DFT results

Task: estimate the GW (G0W0@HSE06) result for hexagonal lithium peroxide (-4.5% (10-10) biaxial strain).
Answer: calculated smallest direct gap 7.080 eV
As measured, unstrained LiO (P63/mmc) has an optical gap of 3.0 eV (powder, 295 K, UV/Vis diffuse reflectance).

Task: estimate the DFT (PBEsol) result for Sc₄ZnAuAg₆ intermetallic (I4mm) (remark: without LO-TO splitting).
Answer: highest zone-center phonon 240 cm⁻¹

Q: What does PET-OMat-S (machine-learned potential) give for Fe3Co (P2/m) (remark: without LO-TO splitting)?
A: The highest zone-center phonon is 301 cm⁻¹.

Q: What does AM05 give for FePd₄ intermetallic (I4/m) (120° spiral spin structure)?
A: The magnetic moment is 0.0 μB per atom.

Task: estimate the PET-OMat-S (machine-learned potential) result for CoNi₇Si₂Ge₂ (Pm) (+2% biaxial strain parallel to (010), zero out-of-plane strain).
Answer: energy relative to the unstrained cell 10.25 meV/atom and mean in-plane stress, positive in tension 6.861 GPa

Task: estimate the HSE06 hybrid DFT result for PbHg₃SSe₃ (P3m1).
Answer: formation energy -0.3 eV per atom

Task: estimate the rVV10 result for Pb₄H₆Cl₁₀Si₄ (P-1) (4.5 GPa).
Answer: calculated smallest direct gap 1.288 eV

Q: What does r²SCAN+rVV10 give for Heusler UNi₂In (+3.6% biaxial strain parallel to (001), zero out-of-plane strain)?
A: The density of states within about 0.2 eV of the Fermi level is 1.506 states/eV per atom, the mean Fermi velocity is 1.806 10⁵ m/s, the energy relative to the unstrained cell is 42.72 meV/atom and the mean in-plane stress, positive in tension is 10.61 GPa.

Q: What does rMS-RPBEl give for GaB2NSb2 (P3m1)?
A: The volume is 17 Å³ per atom.

Q: What does PET-OMAD-S (machine-learned potential) give for InGaBi2 (I-42d) (+2.4% biaxial strain in the (001) plane)?
A: The volume is 35 Å³ per atom.

Task: estimate the HSE03 result for FeCoPd₆ intermetallic (P4/mmm) (-2.25% (001) biaxial strain).
Answer: density of states within about 0.2 eV of the Fermi level 0.517 states/eV per atom, spin polarisation near the Fermi level -54.19 % and largest spin moment on one atom 3.752 μB

Q: What does r2SCAN meta-GGA give for the silver phosphide Ag₃P₁₁ (Cm) (-1% (100) biaxial strain)?
A: The median energy of the optical transitions is 4.188 eV, the energy relative to the unstrained cell is 1.620 meV/atom and the mean in-plane stress, positive in tension is -1.230 GPa.

Q: What does r2SCAN meta-GGA give for silver gallium selenide (P-4m2)?
A: The formation energy is -0.5 eV per atom.
Experimentally, AgGaSe2 (I-42d) has a formation enthalpy of -239.4 kJ/mol (298 K, EMF).

Task: estimate the PET-OMat-S (machine-learned potential) result for Ga₄B₃N₇ (R3m).
Answer: formation energy -0.4 eV per atom

Task: estimate the EAM (force field) result for Co₃PtCu₃ intermetallic (R3m).
Answer: bulk modulus 147 GPa

Task: estimate the DFT (PBEsol) result for PtAl2SnO6 (R3).
Answer: formation energy -1.8 eV per atom